Simulation summary

Y2CS [R-3m]; r²SCAN; volume per atom: 19 Å³ per atom
TiIr2Ga [I4/mmm]; r²SCAN; volume per atom: 14 Å³ per atom
LiO [P4_2/mnm], at 10 GPa; LDA; volume per atom: 8 Å³ per atom; vs observed: LiO (P63/mmc) at ambient pressure: volume 8.37 Å³/atom (diffraction)
LiBeZrAu [F-43m]; revTPSS; volume per atom: 15 Å³ per atom
PbZn4S3Se2 [C2/m]; r²SCAN; volume per atom: 20 Å³ per atom
CuBrCl [P2/m]; LDA (remark: doubtful); volume per atom: 20 Å³ per atom
Ag4TiTe4 [I-42m], -1.5% biaxial strain in the (110) plane; HSE06; volume per atom: 29 Å³ per atom
TiSiO4 [I-4], +1.5% biaxial strain in the (001) plane; r²SCAN; volume per atom: 21 Å³ per atom